Calculated properties

Ba3W2O9 (R-3m), at 1.5 GPa by GGA-PBEsol → mean atomic volume 13.8 A^3/atom; vs experimental value: Ba3W2O9 (R-3c) at ambient pressure: volume 14.77 Å³/atom (diffraction)
NbW (P4/nmm) by vdW-DF3-opt2 → mean atomic volume 16.7 A^3/atom
SrNi3O4 (P4/mmm) by MACE-MPA-0 (machine-learned potential) → mean atomic volume 14.6 A^3/atom
HfPd4In3 (R-3m) by WC → mean atomic volume 17.3 A^3/atom